Crystal  Space group  System  Functional  Least direct gap by G0W0 from r2SCAN [eV]  Excess of the least direct gap over the band gap by G0W0 from r2SCAN [eV]  lab value
chalcopyrite AgAlSe2  I-42d  start: r²SCAN  G0W0 from r2SCAN  2.61  0.00  band gap = 2.55 eV
Sr12Al14O33  I-4  start: r²SCAN  G0W0 from r2SCAN  3.60  0.00  -
trigonal Bi4SnTe7  P-3m1  start: r²SCAN  G0W0 from r2SCAN  0.64  0.00  -
orthorhombic Mg2GaSbN4  Pmn21  start: r²SCAN  G0W0 from r2SCAN  3.00  0.00  -